First-principles data

Experimentally, unstrained BaTiO3 (P4mm) has a highest zone-centre phonon of 515 cm⁻¹ (single crystal, Raman). According to rigid-ion Morse (force field), tetragonal perovskite BaTiO$_{3}$ (+2.4% uniaxial strain along [001], other dimensions held) (remark: doubtful; without LO-TO splitting) has a highest zone-center phonon of 628 cm⁻¹.
At the PET-OMAD-S+D3(BJ) (machine-learned potential) level, In2SeS [R3m] (remark: without LO-TO splitting) shows a highest zone-center phonon of 269 cm⁻¹.
At the PET-MAD-S 1.6 (machine-learned potential) level, Ta$_{2}$CSi [Pmm2] (remark: without LO-TO splitting) shows a highest zone-center phonon of 549 cm⁻¹.
At the PBE+D3(BJ) level, NbMoS$_{4}$ [P$\bar{6}$m2] (+2% biaxial strain in the (0001) plane) (remark: without LO-TO splitting) shows a highest zone-center phonon of 432 cm⁻¹.
In the lab, unstrained InAs (zinc blende, F-43m) shows a highest zone-centre phonon of 217.3 cm⁻¹ (300 K, Raman). At the PBEsol+D3(BJ) level, cubic InAs [F$\bar{4}$3m] (+2.4% biaxial strain in the (111) plane) (remark: without LO-TO splitting) shows a highest zone-center phonon of 218 cm⁻¹.
At the PET-MAD-S 1.6 (machine-learned potential) level, C$_{3}$GeSi$_{6}$ [R3m] (remark: without LO-TO splitting) shows a highest zone-center phonon of 804 cm⁻¹.
At the LDA level, Cs$_{2}$RbBiF$_{6}$ [Fm$\bar{3}$m] (remark: without LO-TO splitting) shows a highest zone-center phonon of 491 cm⁻¹.
According to optB88-vdW, FeSe [P4/nmm] (+1.5% uniaxial strain along [110]) (remark: doubtful; without LO-TO splitting) has a highest zone-center phonon of 347 cm⁻¹.
At the MACE-MPA-0 (machine-learned potential) level, MgZnO2 [R-3m] (-1% biaxial strain in the (0001) plane) (remark: without LO-TO splitting) shows a highest zone-center phonon of 521 cm⁻¹.
In experiments on InN (F-43m), the highest zone-centre phonon is 457 cm⁻¹ (film, Raman scattering). According to SevenNet-0 (machine-learned potential), rocksalt InN [Fm$\bar{3}$m] (remark: without LO-TO splitting) has a highest zone-center phonon of 267 cm⁻¹.
At the PBEsol level, NaLiS$_{2}$ [P6$_{3}$/mmc] (remark: without LO-TO splitting) shows a highest zone-center phonon of 479 cm⁻¹.
Experimentally, Ge (Fd-3m) has a highest zone-centre phonon of 300 cm⁻¹ (at room temperature, by Raman spectroscopy, on intrinsic Ge). According to MACE-MPA-0 (machine-learned potential), diamond-cubic Ge (remark: without LO-TO splitting) has a highest zone-center phonon of 274 cm⁻¹.
Experimentally, Si0.75Ge0.25 (diamond-type random alloy, Fd-3m) has a highest zone-centre phonon of 502 cm⁻¹ (film, 300 K, Raman scattering). According to Tersoff (force field), GeSi$_{3}$ [P$\bar{4}$m2] (-1.5% biaxial strain in the (100) plane) (remark: without LO-TO splitting) has a highest zone-center phonon of 539 cm⁻¹.
At the PBEsol level, AgO [P4$_{2}$/mmc] (+1.6% biaxial strain in the (001) plane, other dimensions held) (remark: without LO-TO splitting) shows a highest zone-center phonon of 451 cm⁻¹.
At the r2SCAN level, CSi$_{3}$ [R$\bar{3}$m] (remark: doubtful: differences from other cells or methods may come from unequal k-meshes, smearings or other settings; without LO-TO splitting) shows a highest zone-center phonon of 656 cm⁻¹.
According to PET-OMAD-S (machine-learned potential), Hf5Zr2C7 [C2/m] (remark: without LO-TO splitting) has a highest zone-center phonon of 657 cm⁻¹.
At the PET-OMAD-S+D3(BJ) (machine-learned potential) level, Hf$_{3}$ZrS$_{5}$Se$_{3}$ [Pm] (remark: without LO-TO splitting) shows a highest zone-center phonon of 331 cm⁻¹.
At the MACE-MPA-0 (machine-learned potential) level, CsInHf$_{2}$O$_{6}$ [P4/mmm] (at 3 GPa) (remark: without LO-TO splitting) shows a highest zone-center phonon of 745 cm⁻¹.
At the PBE+D3 level, Ca4BiAs [I4mm] (remark: without LO-TO splitting) shows a highest zone-center phonon of 232 cm⁻¹.
According to PBE, Ga$_{5}$AlN$_{6}$ [P3m1] (-3.6% biaxial strain in the (10-10) plane) (remark: without LO-TO splitting) has a highest zone-center phonon of 805 cm⁻¹.
At the PBEsol level, SiSn [P$\bar{3}$m1] (remark: without LO-TO splitting) shows a highest zone-center phonon of 388 cm⁻¹.
According to PBE, Li$_{2}$TaNbO$_{6}$ [R3] (remark: without LO-TO splitting) has a highest zone-center phonon of 870 cm⁻¹.
At the SevenNet-0 (machine-learned potential) level, Na$_{3}$ClI$_{2}$ [P$\bar{3}$m1] (remark: without LO-TO splitting) shows a highest zone-center phonon of 167 cm⁻¹.
According to r2SCAN, a freestanding sheet of GaTe (+0.75% biaxial strain in its plane) (remark: without LO-TO splitting) has a highest zone-center phonon of 284 cm⁻¹.